C4H5N3BrCl (P-1): theory against experiment

Volume
- calculated, r2SCAN+D3(BJ): 11.8 Å³/atom
- calculated, HSE06+D3: 12.25 Å³/atom
- calculated, PET-OMAD-S+D3(BJ) (machine-learned potential): 11.18 Å³/atom
- calculated, r2SCAN+rVV10: 11.63 Å³/atom
- calculated, PET-MAD-S 1.6+D3(BJ) (machine-learned potential): 11.75 Å³/atom
- calculated, rev-vdW-DF2: 11.88 Å³/atom
- calculated, HSE06+D3(BJ): 11.99 Å³/atom
- calculated, rVV10: 11.8 Å³/atom
- measured: 11.97 Å³/atom (158 K, diffraction)